crystal	symmetry	case	functional	remark	magnetic moment [μB/atom]	experiment
Cu2SnSiO6	Pmm2	+2.25% shear strain between [100] and [010]	HSE06 hybrid DFT	not the ground state	0.20	-
Al3CuCoIr	P4mm	-	DFT-LDA	-	0.03	-
Mg5TiAl2	C222	-	DFT-LDA	-	0.05	-
BiFeO4	Cmmm	-	PBEsol+U+SOC	-	0.83	-
Cu3Rh2	I4/mmm	P = 16 GPa	r2SCAN meta-GGA	doubtful	0.31	-
L21 AlFeCo2	-	ε_biax = -2% in the (001) plane	LDA (VWN)	-	1.20	unstrained AlFeCo2 (Fm-3m): saturation moment per atom 1.175 μB (polycrystal, 10 K, M-H loop)
Pd3NiCo4Si4	I-42m	at the lattice parameters of Pt4NiPd3Si4	DFT-LDA	-	0.17	-
FeCaSrBaO5	Imm2	-	r2SCAN meta-GGA	-	0.44	-
NiVBaSb2	I-4m2	-	AM05	-	0.22	-
Cu2NiRh	Fm-3m	-	HSE12	-	0.42	-
Ir5Fe	Cmmm	+1.2% axial strain in the [100] direction	TPSS	-	0.00	-
NiMg3O4	Pm-3m	-3% axial strain in the [110] direction	DFT-LDA	-	0.00	-